Simulation summary

orthorhombic PdSn, (010) facet, 5.9 Å film by PET-OMat-S (machine-learned potential) -> surface energy 0.88 J/m^2
MgZnO2 (P4/mmm), (110) surface, 8.5 Å film by PBE+D3 -> IP 4.48 eV
SiO2 (No. 4), antimony-on-silicon substitution (site 2 of 2), 1 in 12 by GGA-PBEsol (remark: doubtful) -> energy of substitution 6.24 eV
SnPb3Ge4Si4 (P1) by GGA-PBEsol -> calculated VBM–CBM gap 0.00 eV
ordered MoS0.5Se1.5 (No. 11), 2D sheet, 2 layers by vdW-DF -> IP 5.54 eV
Ga2SiTe (No. 156), (11-20) facet, 8.3 Å film by GGA-PBEsol (remark: doubtful: it includes the strain energy of another functional's geometry) -> surface energy 0.53 J/m^2
TaNiAl2 (I-4m2), (100) surface, 5.6 Å film by DFT-LDA -> surface energy 2.23 J/m^2
SrRuO3 (Pnma), (001) surface, 11.1 Å film by GGA-PBE -> DOS near E_F (about ±0.2 eV) 1.010 states/eV per atom
VSiC2 (No. 160), (11-20) facet, 6.2 Å film by GGA-PBE -> DOS near E_F (about ±0.2 eV) 0.310 states/eV per atom
PtPdSi (No. 119), neutral palladium-on-platinum antisite, 24-atom cell, from the pure elements by TPSS (remark: doubtful: it includes the strain energy of another functional's geometry) -> defect formation enthalpy ΔH_f 0.19 eV
C11b WSi2, (100) facet, 4.8 Å film by MACE-MPA-0 (machine-learned potential) -> surface energy 2.51 J/m^2
SnSTe (No. 156), 2D sheet, 4 layers by rev-vdW-DF2 -> DOS near E_F (about ±0.2 eV) 0.392 states/eV per atom
CoAl (No. 166), neutral cobalt-on-aluminum antisite, 32-atom cell, Co-rich by PET-OMat-S (machine-learned potential) -> defect formation enthalpy ΔH_f 0.03 eV
HfTaSe2Te2 (Pm) by PBE+D3(BJ) -> DOS near E_F (about ±0.2 eV) 0.455 states/eV per atom
MgZn5O6 (No. 156), neutral magnesium-on-zinc antisite (site 5 of 5), 36-atom cell by HSE06@PBE -> calculated largest gap near E_F 2.807 eV, calculated ε(lowest unoccupied) − ε(highest occupied) 2.807 eV
Ge3SSeTe (No. 156), neutral germanium-on-sulfur antisite, 24-atom cell, from the pure elements by GGA-PBEsol -> defect formation enthalpy ΔH_f 1.34 eV
InTe (No. 160) by PBE+D3 (remark: doubtful) -> V/N 36.7 Å3/atom; vs observed: InTe (Fm-3m): volume 29.22 Å³/atom (diffraction)
CaCo2P2 (I4/mmm), (100) surface, 5.8 Å film by GGA-PBE -> surface energy 1.32 J/m^2
BN, 2D sheet by GGA-PBE -> IP 5.82 eV
HfZr2N3 (P-3m1), (10-10) surface, 5.5 Å film by GGA-PBEsol -> work function 3.82 eV
ordered Si0.5Ge0.5 (No. 187), aluminum-on-silicon substitution, under +0.8% of biaxial strain in the (0001) plane, 4.17% Al by GFN1-xTB (tight binding) -> calculated ε(lowest unoccupied) − ε(highest occupied) 0.000 eV
TiS2 (No. 141) by GGA-PBEsol -> lattice parameter a 6.799 Å, unit-cell edge length c 9.615 Å
Ge2Si9C (No. 156), bismuth-on-germanium substitution (next to 3 C and 1 Si), 1 in 6 by vdW-DF (remark: doubtful: the average over energy may be far from the value at the Fermi level itself, and can even change the other way) -> DOS near E_F (about ±0.4 eV) 0.097 states/eV per atom
Cs4Li2InGaCl12 (No. 139) by PW91 (remark: doubtful: it includes the strain energy of another functional's geometry) -> formation enthalpy -1.89 eV per atom